HfS₆Se₄Sn₄ (P3m1), Vac(S)⁰ defect (site 4 of 6), calculated in a cell of 45 atoms by r2SCAN+D3(BJ) -> computed widest gap near the Fermi level 0.648 eV, computed gap between filled and empty levels 0.648 eV
tetradymite (Bi2Te2S) (R-3m), Gd substituting for Bi, 1 in 14 by HSE06+D3(BJ) -> computed widest gap near the Fermi level 0.822 eV, computed gap between filled and empty levels 0.822 eV, net spin moment of the cell 7 μB, largest spin moment on one atom 6.881 μB; vs observed: undoped Bi2Te2S (R-3m): band gap 0.22 eV (polycrystal, from the Seebeck coefficient against temperature)
stannite CuZn2InS4 (I-42m) by evGW0@PBEsol -> computed widest gap near the Fermi level 1.596 eV, computed gap between filled and empty levels 1.596 eV
AsBiMg₂O₆ (Cmcm), P(O) defect (3-fold site), 8.33% P substitution by DD-r2SCANH (remark: doubtful: a missing or small moment may come from starting with too little spin, or none) -> computed widest gap near the Fermi level 2.072 eV, computed gap between filled and empty levels 0.000 eV, net spin moment of the cell 0.000 μB, largest spin moment on one atom 0.000 μB
Si (P21/m), P substituting for Si (site 6 of 9), 1 in 36 by GFN1-xTB (tight binding) -> computed widest gap near the Fermi level 0.410 eV, computed gap between filled and empty levels 0.000 eV; vs observed: undoped Si (diamond structure, Fd-3m): band gap 1.1 eV (0 K)
AsCaCoFO₄ (C2/c), Vac(Ca)⁰ defect, calculated in a cell of 32 atoms by HSE06 (remark: doubtful) -> computed widest gap near the Fermi level 0.864 eV
AsS (P2₁2₁2₁), Sᵢ⁰ defect, calculated in a cell of 32 atoms by HSE06+D3(BJ) -> computed widest gap near the Fermi level 2.114 eV, computed gap between filled and empty levels 2.114 eV; vs observed: undoped AsS (P21/c): band gap 2.4 eV (single crystal, photoconductivity threshold)
Bi₂O₉Si₃ (P6₃/m), Rh(Bi) defect, 1 in every 4 substituted by RS-DDH -> computed widest gap near the Fermi level 4.841 eV, computed gap between filled and empty levels 4.841 eV
Fr3Ag3Sb2 (R-3m), Hg substituting for Ag, 1 in 12 by PBEsol -> computed widest gap near the Fermi level 1.035 eV, computed gap between filled and empty levels 0.000 eV
In₂N₄ScY (P4mm) by SCAN+rVV10 -> computed widest gap near the Fermi level 0.999 eV, computed gap between filled and empty levels 0.999 eV
cubic antiperovskite Ba₃OSn by PBE0+SOC -> computed widest gap near the Fermi level 0.674 eV, computed gap between filled and empty levels 0.674 eV
Y2OS2 (P21/c), Te substituting for S (5-fold site), 1 in 16 by DD-r2SCANH -> computed widest gap near the Fermi level 3.697 eV, computed gap between filled and empty levels 3.697 eV